{"formula": "Ba10(PO4)6S", "sg": "P-3", "xc": "r2SCAN", "E_f [eV/atom]": -3.1}
{"formula": "AlGaCu₂Se₂S₂", "sg": "C2, #5", "xc": "r2SCAN", "E_f [eV/atom]": -0.7}
{"formula": "CuHgS2", "sg": "I-42d", "xc": "r2SCAN", "E_f [eV/atom]": -0.2}
{"formula": "Fe₄NiZnO₈", "sg": "F4̄3m, #216", "xc": "r2SCAN+U", "E_f [eV/atom]": -1.6}
{"formula": "Zn₂GeTe₄", "sg": "I4̄2m, #121", "xc": "r2SCAN+rVV10", "E_f [eV/atom]": -0.3}
{"formula": "Pt₃Pd₂Sm", "sg": "P6/mmm, #191", "xc": "r2SCAN", "E_f [eV/atom]": -0.7}
{"formula": "BiInPt₂", "sg": "P6̄m2, #187", "xc": "r2SCAN", "E_f [eV/atom]": -0.5}
{"formula": "Cd2Ge2AsP3", "sg": "C2", "xc": "r2SCAN", "E_f [eV/atom]": -0.2}
{"formula": "Ca5Au2", "sg": "C2/c", "case": "no spin", "xc": "r2SCAN", "E_f [eV/atom]": -0.6}
{"formula": "GaIn₃Te₄", "sg": "I4̄2m, #121", "xc": "r2SCAN", "E_f [eV/atom]": -0.4}
{"formula": "TiV2O7", "sg": "Pa-3", "xc": "r2SCAN+U", "E_f [eV/atom]": -2.6}
{"formula": "VNiTe₂", "sg": "P3̄m1, #164", "xc": "r2SCAN+rVV10", "E_f [eV/atom]": -0.3}
{"formula": "CdP₄ (cadmium tetraphosphide)", "sg": "P2₁/c, #14", "xc": "HSE06", "E_f [eV/atom]": -0.1}
{"formula": "SrAuO2", "sg": "C2/m", "xc": "r2SCAN", "E_f [eV/atom]": -1.7}
{"formula": "calcium-ferrite-type CaGa2O4", "sg": "Pnma", "xc": "r2SCAN+rVV10", "E_f [eV/atom]": -2.5}
{"formula": "ThY₄As₅", "sg": "I4/m, #87", "xc": "r2SCAN", "E_f [eV/atom]": -1.8}
{"formula": "HgCu₂SiTe₄", "sg": "I4̄2m, #121", "xc": "HSE06+D3", "E_f [eV/atom]": -0.2}
{"formula": "ScGd₃O₆", "sg": "R3̄, #148", "xc": "r2SCAN", "E_f [eV/atom]": -3.8}
{"formula": "Bi₃Th₂Ca", "sg": "Immm, #71", "xc": "r2SCAN+rVV10", "E_f [eV/atom]": -0.9}
{"formula": "MgB₂O₄ (magnesium metaborate)", "sg": "P2₁/c, #14", "xc": "r2SCAN", "E_f [eV/atom]": -2.7}
{"formula": "Ti₂LiN", "sg": "P6₃/mmc, #194", "xc": "r2SCAN", "E_f [eV/atom]": -0.9}
{"formula": "orthorhombic calcium bismuth tantalate", "xc": "r2SCAN+rVV10", "E_f [eV/atom]": -2.7}
{"formula": "Nb4NiGa", "sg": "P4/mcc", "xc": "r2SCAN", "E_f [eV/atom]": -0.2}
{"formula": "LaGa2", "sg": "P6/mmm", "xc": "PBEsol", "E_f [eV/atom]": -0.7, "expt.": "formation enthalpy -207 kJ/mol (298.15 K, liquid gallium solution calorimetry)"}